Calculated properties

When ZnSrO2 (space group Pnma) (pressure: 12 GPa) is calculated with HSE, the a-axis lattice constant is 5.575 Å, the lattice parameter b is 3.279 Å, the length of lattice vector c is 10.70 Å, the D_calc is 6.284 g/cm3, the mean nearest-neighbour distance is 2.079 Å and the shortest Zn nearest-neighbour distance is 1.945 Å. Experiment gives ZnSrO2 (Pnma) a = 5.84, b = 3.35, c = 11.37 Å (diffraction, on the paper's own axes). When L10 PdMn (+3% axial strain in the [001] direction) is calculated with r²SCAN, the a-axis lattice constant is 2.855 Å, the length of lattice vector c is 3.665 Å, the D_calc is 8.971 g/cm3, the mean nearest-neighbour distance is 2.726 Å, the shortest Pd nearest-neighbour distance is 2.726 Å and the d_max from Pd to its first coordination shell is 2.855 Å. Experimentally, unstrained PdMn (P4/mmm) has a = 2.877, c = 3.585 Å (diffraction).